DFT results

Q: What does DFT (LDA) give for InAlO3 (P6_3/mmc, No. 194) (biaxially strained by +2% in the (10-10) plane, cell otherwise fixed) (remark: doubtful)?
A: The directionally averaged hole effective mass (harmonic mean) is 1.473 m_e.

Q: What does LAK give for B2 TiRu (Pm-3m)?
A: The D(E) averaged from about 0.2 eV below to about 0.2 eV above EF is 0.200 states/eV per atom and the Fermi-surface average of vF is 7.085 10⁵ m/s.

Task: estimate the DFT-PBEsol result for a 2D sheet of MoSSe.
Answer: mean 2D Young's modulus 124.0 N/m

Q: What does MACE-MPA-0 (machine-learned potential) give for ZrWN2 (P-6m2)?
A: The volume is 11 Å³/atom.

Q: What does DFT-PBE give for Zr4Ni3P8 (P-4m2)?
A: The volume is 15 Å³/atom.

Q: What does WC give for CuSn3 (C2/m)?
A: The computed band gap Eg is 0.0 eV.

Q: What does AM05 give for TaW (P4/mmm, No. 123)?
A: The computed band gap Eg is 0.0 eV.

Task: estimate the DFT-PBE result for monoclinic dilithium carbonate (biaxially strained by -2.25% in the (100) plane, cell otherwise fixed).
Answer: E_strain 5.024 meV atom⁻¹ and mean in-plane stress (negative in compression) -3.096 GPa

Q: What does DFT (LDA) give for YGaAl2N4 (P-42m, No. 111) (keeping the ScGaAl2N4 lattice)?
A: The computed direct gap Eg,dir is 2.955 eV.

Q: What does DFT (LDA) give for ZrNbO4 (P2_1, No. 4)?
A: The E_f is -3.5 eV/atom.

Task: estimate the PBE+D3 result for ordered Ga0.5Al0.5P (P3m1, No. 156) ([11-20] axis strained uniaxially by -1.5%).
Answer: electron band mass 0.37 m_e

Task: estimate the r²SCAN+rVV10 result for CaZnGeSb2 (P-6m2, No. 187).
Answer: D(E) averaged from about 0.2 eV below to about 0.2 eV above EF 0.301 states/eV per atom

Task: estimate the DFT-r2SCAN result for ZrSi4GeN8 (I-4, No. 82).
Answer: electron band mass 0.49 m_e

Q: What does DFT (LDA) give for Ti2SiTe6 (C2/m, No. 12) (biaxial ε∥ = +2%, (001) plane)?
A: The D(E) averaged from about 0.2 eV below to about 0.2 eV above EF is 0.475 states/eV per atom.

Q: What does rev-vdW-DF2 give for GeSnBr2I2 (R3m) (+2.4% uniaxial strain along [1-100], other dimensions held)?
A: The electron band mass is 0.37 m_e.

Q: What does DFT-PBEsol give for ZrS2 (zirconium disulphide) (P-3m1, No. 164)?
A: The computed direct gap Eg,dir is 1.350 eV.

Measurements on unstrained BiOBr (P4/nmm) find a volume of 20.64 Å³/atom (diffraction).
Task: estimate the MACE-MPA-0+D3(BJ) (machine-learned potential) result for tetragonal BiOBr (P4/nmm) (+0.8% biaxial strain in the (001) plane).
Answer: volume 21 Å³/atom

Task: estimate the DFT-r2SCAN result for AgPb3 (Pm-3m).
Answer: computed band gap Eg 0.0 eV

Q: What does SevenNet-0 (machine-learned potential) give for ZrSi2O6 (C222, No. 21) (P = 3 GPa)?
A: The volume is 17 Å³/atom.

Q: What does DFT-PBEsol give for ReSnS2Te2 (Imm2) (+1% biaxial strain in the (100) plane, other dimensions held)?
A: The computed band gap Eg is 0.0 eV.

Q: What does MS2 give for a 2D sheet of Ta2SiS2?
A: The vacuum work function is 5.2 eV.

Q: What does PBE+D3(BJ) give for LiYPCl (R3m, No. 160)?
A: The ρ is 3.172 g/cm^3, the mean nearest-neighbour distance is 2.643 Å, the lattice parameter a is 3.945 Å, the unit-cell edge length c is 18.91 Å and the mean Y-site bond distance (CN = 6) is 2.773 Å.

Measurements on Ag (Fm-3m) find a volume of 17.06 Å³/atom (diffraction).
Q: What does DFT-PBEsol give for bcc metallic silver?
A: The volume is 17 Å³/atom.

Q: What does rev-vdW-DF2 give for ordered WZrSe0.5Te3.5 (Pm, No. 6)?
A: The computed band gap Eg is 0.0 eV.

Task: estimate the DFT-r2SCAN result for CaMgGe (F-43m).
Answer: directionally averaged hole effective mass (harmonic mean) 0.981 m_e, G_VRH 30.98 GPa, polycrystalline Young's modulus (Hill) 75.51 GPa, elastic stiffness c11 102.9 GPa and elastic stiffness c12 15.66 GPa

Q: What does DFT-r2SCAN give for ordered ScIn0.5Ga0.5S3 (R3, No. 146)?
A: The E_f is -1.4 eV/atom.

Q: What does RPBE give for In3PAs2 (P3m1, No. 156) (biaxial ε∥ = +1.5%, (0001) plane)?
A: The volume is 31 Å³/atom.

Task: estimate the DFT-PBE result for ordered Mg0.5Cd0.25Zn0.25S (P4mm, No. 99).
Answer: volume 18 Å³/atom

Q: What does MACE-MPA-0 (machine-learned potential) give for GeSi13 (R3m) (-3% uniaxial strain along [1-100], other dimensions held)?
A: The E_strain is 9.532 meV atom⁻¹ and the uniaxial stress σ (positive in tension) is -5.048 GPa.

Task: estimate the MACE-MPA-0 (machine-learned potential) result for ordered Cd0.5Zn0.5S (P-4m2, No. 115) (biaxial ε∥ = +0.75%, (001) plane).
Answer: E_strain 0.501 meV atom⁻¹ and mean in-plane stress (negative in compression) 0.466 GPa

Task: estimate the SCAN result for NbW (Cmmm).
Answer: D(E) averaged from about 0.2 eV below to about 0.2 eV above EF 0.607 states/eV per atom

Q: What does DFT-PBE give for SiSn (Pmma)?
A: The lowest zone-center optical phonon frequency (negative if imaginary) is 55.22 cm⁻¹.